Crystal; Symmetry; measured; Functional; Result
AlCuTe2; P-42m; AlCuTe2 (I-42d): band gap 2.06 eV; r2SCAN+rVV10; computed bandgap energy 0.53 eV
Li2MgCl4; P4122; -; HSE; computed direct gap Eg^dir 7.24 eV